1. spiroffite (Mn2Te3O8): r2SCAN+rVV10 volume 15.3 Å³ per atom; vs lab value: volume = 15.67 Å³/atom (diffraction)
2. YAlC (Cmcm), neutral missing Al atom, Al-rich: r²SCAN formation energy E_f 3.17 eV